Simulation summary

ZrTiS2Se2 [P-3m1] was studied in PBE+D3(BJ), where its electronic DOS in a window of about ±0.4 eV centered on the Fermi energy equals 0.196 states/eV per atom.
Within r2SCAN, Al1 As3 In5 N1 P1 Sb1 [P1, triclinic] is found to have an E_f of -0.28 eV atom⁻¹.
Within LDA, Ge1 S4 Sb4 Sn1 Te4 [Cm, monoclinic] is found to have an E_f of -0.19 eV atom⁻¹.
Within r2SCAN, BaSrTi2O6 [Fm-3m] is found to have an E_f of -3.42 eV atom⁻¹.
The (110) surface of Pd2LiBi [P4/mmm] (9.7 Å film) was studied in PET-OMat-S (machine-learned potential), where its E_surf equals 0.40 J/m^2.
The Sb(Sn) defect in Sn2 W1 [P6222, hexagonal] (5.56% Sb) was studied in PBE, where its a equals 5.250 Å, its lattice constant c equals 7.551 Å, its average bond length at the dopant site (10 nearest neighbors) equals 2.989 Å and its relative variation of the volume per atom equals 0.507 %.
The Vac(As)× defect (site 3 of 3) in As6 Nb5 Ta1 [P-6m2, hexagonal] (36-atom cell) was studied in r2SCAN, where its mean radial displacement of the defect's first coordination shell (positive outward) equals -0.018 Å and its maximum host-atom displacement Δr_max equals 0.044 Å.
Within WC, the Ru(Pt)× defect in Pt1 Ru3 [Imm2, orthorhombic] (36-atom cell, Ru-rich) (remark: doubtful: it includes the strain energy of another functional's geometry) is found to have an E_f of -0.20 eV.
The (100) surface of Y2O2Te [I4/mmm] (7.8 Å film) was studied in HSE06, where its calculated bandgap energy equals 1.39 eV.
In experiments on O1 Tl2 (R-3m), the volume is 22.51 Å³/atom (diffraction). O1 Tl2 [R-3m, rhombohedral] was studied in PET-OMat-S+D3(BJ) (machine-learned potential), where its volume per atom equals 23.0 A^3/atom.
Bi3 Pd2 Ru1 [R-3c, rhombohedral] was studied in AM05, where its calculated bandgap energy equals 0.00 eV.
The (010) face of monoclinic Ba2BiTaO6 (6.0 Å film) was studied in PBEsol, where its ionization potential equals 5.32 eV.
Within PBE, W substituting for Ta (site 1 of 2) in LaYTa2O8 [P2] (1 in 4) (remark: doubtful: it includes the strain energy of another functional's geometry) is found to have a substitution energy of 3.67 eV.
Within HSE06@PBE, the (001) face of rutile HfO2 (8.0 Å film) is found to have an ionization potential of 6.39 eV.
The (100) face of matlockite-type BaFCl [P4/nmm, tetragonal] (6.6 Å film) was studied in PBE (remark: doubtful), where its smallest interatomic separation equals 2.500 Å.
Within RPBE, the (010) face of Ge1 N4 Sn2 [P21/m, monoclinic] (8.3 Å film) is found to have an EA of 5.22 eV.
Within PBEsol, the Si(Al) defect in Al2 Ga4 N1 P5 [C2, monoclinic] (1 in 6) is found to have a substitution energy of 1.35 eV.
Within PBE, the (100) face of Al1 Ga2 Sb3 [Imm2, orthorhombic] (4.4 Å film) is found to have a calculated Eg (direct) of 1.318 eV.
Cl7 K3 Mn2 [I4/mmm, tetragonal] was studied in PBE, where its highest spin moment of any atom equals 4.339 μB.
Within MACE-MPA-0+D3(BJ) (machine-learned potential), PbSnI6 [R3] is found to have a volume per atom of 41.5 A^3/atom.
Within PBE, Si2 Ta1 Ti1 [R-3m, rhombohedral] is found to have an electronic DOS in a window of about ±0.2 eV centered on the Fermi energy of 0.614 states/eV per atom and an avg. Fermi velocity vF of 4.007 10⁵ m/s.
Within PET-OMAD-S+D3(BJ) (machine-learned potential), Al5 As10 Ga2 In3 [Pm, monoclinic] is found to have a volume per atom of 23.6 A^3/atom.
Within HSE06@PBE, the (001) face of Si [C2/m, monoclinic] (20.4 Å film, hydrogen-capped) is found to have an EA of 3.77 eV.
The (110) surface of Hf3TiCN3 [P4mm] (11.3 Å film) was studied in PBE (remark: doubtful), where its electronic DOS in a window of about ±0.2 eV centered on the Fermi energy equals 0.311 states/eV per atom.
Within PET-OMAD-S (machine-learned potential), the S(Se)× defect in Cd4 S1 Se1 Te2 [R3m, rhombohedral] (32-atom cell, from the pure elements) is found to have an E_f of -0.04 eV.
Within vdW-DF, Bi2 Se1 [P-3m1, trigonal] (remark: doubtful) is found to have an electronic DOS in a window of about ±0.4 eV centered on the Fermi energy of 0.453 states/eV per atom.
Within LDA, the Sb(Nb) defect in a sheet of C1 Nb2 S2 (1 in 14) (remark: doubtful) is found to have a WF of 5.70 eV.
The Vac(Al)× defect in Al1 Ga1 O3 [R-3, rhombohedral] (40-atom cell, from the pure elements) was studied in PBEsol, where its E_f equals 12.21 eV.
Within PBEsol, the Mg(Ga) defect (site 2 of 4) in Ga4 N3 P1 [P3m1, trigonal] (1 in 16) is found to have a substitution energy of -1.24 eV.
The Ni(Pt) defect in Fe6 Pd1 Pt1 [P4/mmm, tetragonal] (1 in 4) was studied in PET-OMat-S (machine-learned potential), where its substitution energy equals 0.63 eV.
Within PBEsol, the (001) face of Fe2 Mn1 [Fmmm, orthorhombic] (5.9 Å film) is found to have an E_surf of 2.96 J/m^2.
Within PBEsol, the (010) face of hessite (Ag2Te) (8.8 Å film) is found to have an avg. NN distance rNN of 2.723 Å, a slab thickness between the outermost nuclei of 7.951 Å and a smallest interatomic separation of 2.694 Å.